Simulation summary

MgCoO3 (space group R-3), (0001) surface, 9.0 Å film
functional: GGA-PBEsol
E_vac − E_CBM: 6.8 eV

TiVO4 (space group P2_1/m, monoclinic), (010) facet, 9.2 Å film
functional: HISS
E_vac − E_CBM: 4.1 eV

BeHgS2 (space group Pmn21), (100) surface, 5.5 Å film
functional: GGA-PBEsol
E_vac − E_CBM: 4.1 eV

ScSeS (space group P-1, triclinic), (100) facet, 7.4 Å film
functional: GGA-PBEsol
E_vac − E_CBM: 4.2 eV

Cs3H2F (space group Immm), (001) surface, 13.0 Å film
functional: r2SCAN+D3(BJ)-ATM
E_vac − E_CBM: 0.4 eV

InAl2P2As (space group I-4m2), (100) surface, 8.0 Å film
functional: HISS
E_vac − E_CBM: 4.0 eV

SnGeSSe (space group P2_1/m, monoclinic), nanosheet, 1 layer
functional: HSE06@PBE
E_vac − E_CBM: 3.6 eV

CsCdInP2 (space group C2/m, monoclinic), (100) facet, 20.5 Å film
functional: r²SCAN
E_vac − E_CBM: 2.7 eV

LuCuSi (space group P6_3/mmc, hexagonal), (11-20) facet, 4.1 Å film
functional: GGA-PBEsol
E_vac − E_CBM: 4.0 eV

SnPtO4, Ge on the Sn site in a sheet, 16.7% Ge
functional: GGA-PBEsol
E_vac − E_CBM: 5.2 eV

K2OsBr6 (space group C2/m, monoclinic), (001) facet, 11.9 Å film
functional: HSE12
E_vac − E_CBM: 4.4 eV

ordered In0.5Ga0.5P (space group Cm, monoclinic), (010) facet, 10.0 Å film
functional: LDA
E_vac − E_CBM: 4.4 eV

KInTe2 (space group I4/mcm, tetragonal), (100) facet, 8.6 Å film
functional: PBEsol+D3
E_vac − E_CBM: 3.8 eV

YIr2O6, slab model of the (11-20) surface, about 10 Å thick (on the ordered crystal's own axes)
functional: r²SCAN
remark: not the ground state; doubtful
E_vac − E_CBM: 5.4 eV

RbHS (space group Cmcm, orthorhombic), (100) facet, 7.3 Å film
functional: r²SCAN
E_vac − E_CBM: 1.0 eV

GeS (space group P6_3mc, hexagonal), nanosheet, 2 layers
functional: v2-sregTM
remark: doubtful
E_vac − E_CBM: 5.0 eV
expt.: GeS (Pnma): electron affinity = 4.11 eV (photoemission ionisation energy minus band gap)

ordered GaP0.2As0.8 (space group I-4m2, tetragonal), (100) facet, 7.9 Å film
functional: WC
E_vac − E_CBM: 3.9 eV

BiSbSe3 (space group Pmn21), sheet, 2 layers
functional: LDA
E_vac − E_CBM: 4.8 eV

K2LaReN4 (space group I-4), (100) surface, 12.1 Å film
functional: r2SCAN+SOC
E_vac − E_CBM: 1.7 eV

AgCd2GaSe4 (space group Cm, monoclinic), (010) facet, 6.3 Å film
functional: HSE03
E_vac − E_CBM: 3.9 eV

ScAsTe, slab model of the (010) surface, about 8 Å thick (on the ordered crystal's own axes), with P for the outermost As
functional: GGA-PBEsol
E_vac − E_CBM: 4.4 eV

RhSbS3 (space group P21/m), sheet, 1 layer
functional: HSE06+D3(BJ)
E_vac − E_CBM: 4.5 eV

BaNiF6, slab model of the (11-20) surface, about 11 Å thick
functional: HSE12
E_vac − E_CBM: 6.7 eV

MoSSe (space group Pmma, orthorhombic), nanosheet, 1 layer
functional: LDA
E_vac − E_CBM: 4.3 eV

InGa4P4Sb (space group Imm2, orthorhombic), (100) facet, 7.9 Å film
functional: MS-B86bl
E_vac − E_CBM: 3.8 eV

B4P2AsSb (space group Cm, monoclinic), (010) facet, 6.7 Å film
functional: HSE03
E_vac − E_CBM: 4.7 eV

Cs2WBr6 (space group Fm-3m), (110) surface, 11.2 Å film
functional: HSE03
remark: doubtful
E_vac − E_CBM: 4.4 eV

BaZrPd2Sb2 (space group P-3m1, trigonal), (11-20) facet, 9.1 Å film
functional: r2SCAN+SOC
E_vac − E_CBM: 3.5 eV

SrW2O6 (space group C2/m), (010) surface, 13.2 Å film
functional: r²SCAN
E_vac − E_CBM: 4.5 eV

MgAg2SiSSe3 (space group Cm, monoclinic), (010) facet, 16.2 Å film
functional: PBEsol+D3(BJ)
E_vac − E_CBM: 4.4 eV

LaCuS2 (space group P3m1, trigonal), (11-20) facet, 12.1 Å film
functional: PBEsol+D3(BJ)
E_vac − E_CBM: 2.5 eV

ordered Hf0.25Zr0.75S2 (space group P2/m, monoclinic), nanosheet, 1 layer
functional: HSE03
E_vac − E_CBM: 5.1 eV